Calculated properties

Crystal & Symmetry & Case & Theory & Result & lab value \\
\hline
BN & F-43m & -1% biaxial strain in the (111) plane & PBEsol & Poisson's ratio (Voigt–Reuss–Hill average) 0.132; longitudinal wave speed c$_{L}$ in a polycrystal 16.29 km s⁻¹; transverse acoustic velocity v$_{T}$ in polycrystalline form 10.61 km s⁻¹; θ$_{D}$ from the mean sound velocity 1932 K & BN (F-43m): Poisson's ratio = 0.12 (single crystal, dense-aggregate value from single-crystal elastic constants); unstrained BN (zinc blende, F-43m): transverse speed of sound = 11200 m/s (orientational average, inelastic X-ray scattering); unstrained BN (zincblende, F-43m): longitudinal speed of sound = 16420 m/s (orientational average, from measured elastic moduli), Debye temperature = 1700 K (derived from infrared spectrum, infrared spectroscopy) \\
antifluorite Na$_{2}$S & - & - & PBEsol & Poisson's ratio (Voigt–Reuss–Hill average) 0.243; longitudinal wave speed c$_{L}$ in a polycrystal 5.353 km s⁻¹; transverse acoustic velocity v$_{T}$ in polycrystalline form 3.118 km s⁻¹; θ$_{D}$ from the mean sound velocity 362.3 K & - \\
3C-SiC & - & under 2 GPa pressure & PBEsol & Poisson's ratio (Voigt–Reuss–Hill average) 0.177; longitudinal wave speed c$_{L}$ in a polycrystal 12.17 km s⁻¹; transverse acoustic velocity v$_{T}$ in polycrystalline form 7.622 km s⁻¹; θ$_{D}$ from the mean sound velocity 1151 K & SiC (3C, F-43m) at ambient pressure: Debye temperature = 1200 K (300 K); SiC (beta, F-43m) at ambient pressure: Poisson's ratio = 0.21 (polycrystal, 298 K, CVD); SiC (cubic, F-43m) at ambient pressure: longitudinal speed of sound = 11.2 km/s; SiC (phase not stated) at ambient pressure: transverse speed of sound = 7.43 km/s (ultrasonic) \\
W2AgPt & Pmm2 & - & PBEsol & Poisson's ratio (Voigt–Reuss–Hill average) 0.333; longitudinal wave speed c$_{L}$ in a polycrystal 4.748 km s⁻¹; transverse acoustic velocity v$_{T}$ in polycrystalline form 2.374 km s⁻¹; θ$_{D}$ from the mean sound velocity 318.7 K & - \\
antifluorite Li$_{2}$S & Fm-3m, cubic & under 15 GPa pressure & PBE & Poisson's ratio (Voigt–Reuss–Hill average) 0.299; longitudinal wave speed c$_{L}$ in a polycrystal 8.565 km s⁻¹; transverse acoustic velocity v$_{T}$ in polycrystalline form 4.584 km s⁻¹; θ$_{D}$ from the mean sound velocity 660.3 K & - \\
Li2CuSb & F-43m & - & PBEsol & Poisson's ratio (Voigt–Reuss–Hill average) 0.229; longitudinal wave speed c$_{L}$ in a polycrystal 4.529 km s⁻¹; transverse acoustic velocity v$_{T}$ in polycrystalline form 2.687 km s⁻¹; θ$_{D}$ from the mean sound velocity 357.4 K & - \\
BSb & F-43m & - & PBEsol & Poisson's ratio (Voigt–Reuss–Hill average) 0.182; longitudinal wave speed c$_{L}$ in a polycrystal 5.994 km s⁻¹; transverse acoustic velocity v$_{T}$ in polycrystalline form 3.738 km s⁻¹; θ$_{D}$ from the mean sound velocity 468.6 K & - \\
cubic In$_{3}$BSb$_{4}$ & P-43m, cubic & - & PBEsol & Poisson's ratio (Voigt–Reuss–Hill average) 0.300; estimated Vickers hardness (empirical correlation) 3.602 GPa; longitudinal wave speed c$_{L}$ in a polycrystal 3.767 km s⁻¹; transverse acoustic velocity v$_{T}$ in polycrystalline form 2.015 km s⁻¹; θ$_{D}$ from the mean sound velocity 216.2 K & - \\
CsCl-type LiAg & Pm-3m & - & PBE & Poisson's ratio (Voigt–Reuss–Hill average) 0.351 & - \\
rock-salt NaF & Fm-3m & - & PBEsol & Poisson's ratio (Voigt–Reuss–Hill average) 0.234; longitudinal wave speed c$_{L}$ in a polycrystal 5.714 km s⁻¹; transverse acoustic velocity v$_{T}$ in polycrystalline form 3.365 km s⁻¹; θ$_{D}$ from the mean sound velocity 478.1 K & Poisson's ratio = 0.24 (cubic, polycrystal, 293 K), longitudinal speed of sound = 5.67 km/s (298 K), transverse speed of sound = 3.34 km/s (rock salt, polycrystal), Debye temperature = 492 K (NaCl structure, from elastic constants, near 0 K) \\
NaCl-type NaH & - & - & PBEsol & Poisson's ratio (Voigt–Reuss–Hill average) 0.170; longitudinal wave speed c$_{L}$ in a polycrystal 5.954 km s⁻¹; transverse acoustic velocity v$_{T}$ in polycrystalline form 3.755 km s⁻¹; θ$_{D}$ from the mean sound velocity 513.5 K & - \\
rock salt BaS & - & under 0.5 GPa pressure & PBEsol & Poisson's ratio (Voigt–Reuss–Hill average) 0.271; longitudinal wave speed c$_{L}$ in a polycrystal 4.335 km s⁻¹; transverse acoustic velocity v$_{T}$ in polycrystalline form 2.429 km s⁻¹; θ$_{D}$ from the mean sound velocity 255.2 K & - \\
Nowotny–Juza LiZnP & - & - & PBEsol & Poisson's ratio (Voigt–Reuss–Hill average) 0.190; longitudinal wave speed c$_{L}$ in a polycrystal 6.184 km s⁻¹; transverse acoustic velocity v$_{T}$ in polycrystalline form 3.827 km s⁻¹; θ$_{D}$ from the mean sound velocity 506.9 K & - \\
LiF & - & under 10 GPa pressure & PBEsol & Poisson's ratio (Voigt–Reuss–Hill average) 0.235; longitudinal wave speed c$_{L}$ in a polycrystal 8.445 km s⁻¹; transverse acoustic velocity v$_{T}$ in polycrystalline form 4.970 km s⁻¹; θ$_{D}$ from the mean sound velocity 849.0 K & LiF (Fm-3m) at ambient pressure: Debye temperature = 732 K (measured at about half the Debye temperature); LiF (rock salt, Fm-3m) at ambient pressure: Poisson's ratio = 0.216 (295 K, adiabatic, Hill average from single-crystal constants, ultrasonic pulse), longitudinal speed of sound = 7.144 km/s (295 K, adiabatic, Hill average from single-crystal constants, ultrasonic pulse), transverse speed of sound = 4.308 km/s (298 K, adiabatic, Hill average from single-crystal constants, ultrasonic pulse) \\
zinc-blende InP & F-43m & - & PBEsol & Poisson's ratio (Voigt–Reuss–Hill average) 0.293; estimated Vickers hardness (empirical correlation) 4.837 GPa; longitudinal wave speed c$_{L}$ in a polycrystal 4.792 km s⁻¹; transverse acoustic velocity v$_{T}$ in polycrystalline form 2.594 km s⁻¹; θ$_{D}$ from the mean sound velocity 293.1 K & Poisson's ratio = 0.369 (zincblende, 300 K, stress and strain within {111} plane; derived from measured elastic constants, ultrasonic wave velocity), Knoop hardness = 4.51 GPa, longitudinal speed of sound = 5.16 km/s, transverse speed of sound = 3.1 km/s (zincblende, 300 K), Debye temperature = 321 K (zincblende, 300 K) \\
Ta3Sb & Pm-3n & - & PBEsol & Poisson's ratio (Voigt–Reuss–Hill average) 0.304; longitudinal wave speed c$_{L}$ in a polycrystal 4.614 km s⁻¹; transverse acoustic velocity v$_{T}$ in polycrystalline form 2.447 km s⁻¹; θ$_{D}$ from the mean sound velocity 310.7 K & - \\
Cu3Au-type NaPb$_{3}$ & - & - & PBEsol & Poisson's ratio (Voigt–Reuss–Hill average) 0.345; longitudinal wave speed c$_{L}$ in a polycrystal 2.454 km s⁻¹; transverse acoustic velocity v$_{T}$ in polycrystalline form 1.193 km s⁻¹; θ$_{D}$ from the mean sound velocity 130.6 K & - \\
rock-salt ScSb & Fm-3m & - & PBEsol & Poisson's ratio (Voigt–Reuss–Hill average) 0.283; longitudinal wave speed c$_{L}$ in a polycrystal 4.634 km s⁻¹; transverse acoustic velocity v$_{T}$ in polycrystalline form 2.549 km s⁻¹; θ$_{D}$ from the mean sound velocity 291.5 K & - \\
Cs2SiF6 & Fm-3m & - & PBEsol & Poisson's ratio (Voigt–Reuss–Hill average) 0.338; longitudinal wave speed c$_{L}$ in a polycrystal 2.714 km s⁻¹; transverse acoustic velocity v$_{T}$ in polycrystalline form 1.342 km s⁻¹; θ$_{D}$ from the mean sound velocity 167.8 K & - \\
pyrite FeS$_{2}$ & Pa-3, cubic & under 5 GPa pressure & PBEsol & Poisson's ratio (Voigt–Reuss–Hill average) 0.189; longitudinal wave speed c$_{L}$ in a polycrystal 8.839 km s⁻¹; transverse acoustic velocity v$_{T}$ in polycrystalline form 5.474 km s⁻¹; θ$_{D}$ from the mean sound velocity 778.8 K & FeS2 (Pa-3) at ambient pressure: Debye temperature = 645 K (calorimetric, from T^3 region of heat capacity); FeS2 (pyrite, Pa-3) at ambient pressure: Poisson's ratio = 0.15, longitudinal speed of sound = 8.1 km/s (isotropic polycrystalline average), transverse speed of sound = 5.18 km/s \\
TiSiO4 & I-4m2 & - & PBE & Poisson's ratio (Voigt–Reuss–Hill average) 0.394; longitudinal wave speed c$_{L}$ in a polycrystal 8.812 km s⁻¹; transverse acoustic velocity v$_{T}$ in polycrystalline form 3.693 km s⁻¹; θ$_{D}$ from the mean sound velocity 450.8 K & - \\
B2 CsBr & - & - & PBEsol & Poisson's ratio (Voigt–Reuss–Hill average) 0.250; longitudinal wave speed c$_{L}$ in a polycrystal 2.488 km s⁻¹; transverse acoustic velocity v$_{T}$ in polycrystalline form 1.436 km s⁻¹; θ$_{D}$ from the mean sound velocity 140.8 K & Poisson's ratio = 0.259 (CsCl structure, 300 K, Hill average of single-crystal constants, ultrasonic pulse), longitudinal speed of sound = 2.478 km/s (CsCl type, single crystal, 298 K, Hill average of single-crystal constants, ultrasonic pulse), transverse speed of sound = 1.393 km/s (CsCl structure, polycrystal, derived from elastic constants and density, VRH average), Debye temperature = 148 K \\
L12 ScAl$_{3}$ & - & - & PBEsol & Poisson's ratio (Voigt–Reuss–Hill average) 0.178; longitudinal wave speed c$_{L}$ in a polycrystal 7.891 km s⁻¹; transverse acoustic velocity v$_{T}$ in polycrystalline form 4.939 km s⁻¹; θ$_{D}$ from the mean sound velocity 631.1 K & Poisson's ratio = 0.201 \\
NbFeSb half-Heusler & - & - & PBEsol & Poisson's ratio (Voigt–Reuss–Hill average) 0.295; longitudinal wave speed c$_{L}$ in a polycrystal 5.843 km s⁻¹; transverse acoustic velocity v$_{T}$ in polycrystalline form 3.149 km s⁻¹; θ$_{D}$ from the mean sound velocity 406.9 K & Debye temperature = 375 K (polycrystal, calorimetric, C/T vs T² fit below 11 K) \\